DFT results

[HSE06] Sr3Si2As4 in C2/c: theoretical E_gap = 1.5 eV
[r2SCAN+rVV10] As4Se4 in P21/c, (021) surface: valence band maximum below the vacuum level = 5.4 eV
[r2SCAN] La₄As₃(2 1 1) in I-43d: E_ads(H) from r2SCAN = -1.059 eV, energy of adsorption of CO (r²SCAN meta-GGA) = -2.78 eV, atomic hydrogen adsorption energy minus CO adsorption energy from the r²SCAN meta-GGA = 1.72 eV
[r2SCAN] Ni₃Pt₂(2 0 -1) in P-1: work function = 5.1 eV
[r2SCAN] ZrMn₆Sn₆ in P6/mmm: ΔEf = -0.1 eV/atom
[r2SCAN] MgB₂O₄(0 0 1) in Pbcn: γ_surf = 0.7 J/m²
[r2SCAN] Pb₄ZrTi₃O₁₂ in I4mm: shear modulus = 43 GPa, modulus of elasticity in tension = 110 GPa
[r2SCAN] ZnSnAsP in I2₁2₁2₁: magnetization M = 0.0 μ_B/atom
[r2SCAN] Lu₂Mo₄O₁₅ in P2₁/c: magnetization M = 0.0 μ_B/atom
[r2SCAN] ScFeAl in Amm2: net transport spin polarization along the majority-spin direction = 25 %, lowest intraband plasma frequency over all polarization directions = 2.08 eV, maximum directional plasma frequency ωp,max = 2.58 eV, electron mean free path–resistivity product λρ_0 = 29.3 10⁻¹⁶ Ω m², ρ0λ along the optimal transport axis = 24.4 10⁻¹⁶ Ω m², resistivity–mean free path product along the least favorable axis = 40.8 10⁻¹⁶ Ω m²
[r2SCAN] Li₃LaP₂ in P-3m1: ΔEf = -1.2 eV/atom
[r2SCAN+rVV10] Na₃Ca₃AlSb₄ in P6₃mc: volume per atom = 30 Å3/atom; vs measured: volume = 30.01 Å³/atom (200 K, diffraction)
[r2SCAN] Zr₄Co₄Ge₇ in I4/mmm: volume per atom = 15 Å3/atom
[the study of doping limits (r2SCAN, against HSE06's band edges)] La₄Nd₄O₇S₄ in Cm: upper limit of the Fermi level under n-type doping, measured down from the CBM = 0.171 eV, Fermi-level limit for hole doping, measured upward from the top of the valence band = 0.03 eV
[r2SCAN] 2-MnP₄: high-frequency dielectric constant ε∞ (r2SCAN) = 16.79
[r2SCAN] YB₄ in P4/mbm, Si in an interstitial position (Siᵢ): change in total magnetization of the cell upon insertion of one Si atom = 0.00 μB